Computed values

At the r2SCAN level, LiNa$_{2}$O$_{3}$ (space group Cm, monoclinic) shows a volume of 12.5 Å³/atom. At the PBEsol level, AsNO (space group Cc) shows a volume of 15.0 Å³/atom. At the SG4 level, Ga$_{6}$N$_{3}$PAs$_{2}$ (space group P31m, trigonal) shows a volume of 16.1 Å³/atom. At the HSE06 level, AuMnSc$_{2}$C (space group P4/mmm, tetragonal) (at 6 gigapascals) (remark: not the ground state) shows a volume of 15.7 Å³/atom. According to PBEsol, Ga$_{2}$ZnSTe$_{2}$Se (space group P1, triclinic) ((100)-plane biaxial strain: -0.8%) has a volume of 25.7 Å³/atom. According to LDA, BiGaSSe$_{3}$ (space group P1, triclinic) has a volume of 28.3 Å³/atom. At the HSE06 level, NbCuNi6 (space group Cmmm) shows a volume of 11.4 Å³/atom. At the SevenNet-0 (machine-learned potential) level, ScLiO2 (space group R-3m) shows a volume of 12.8 Å³/atom. According to r2SCAN+D3(BJ), BSe (space group R-3m) has a volume of 16.2 Å³/atom. According to vdW-DF3-opt1, TaAl3 (space group Pm-3m) has a volume of 15.9 Å³/atom. Experiment gives TaAl3 (I4/mmm) a volume of 15.75 Å³/atom (293 K, diffraction). According to HSE06+D3, Al3As3Si3SeS2 (space group P31m) has a volume of 23.3 Å³/atom. At the MS0 level, AlInMgO$_{4}$ (space group R3m, rhombohedral) shows a volume of 11.2 Å³/atom.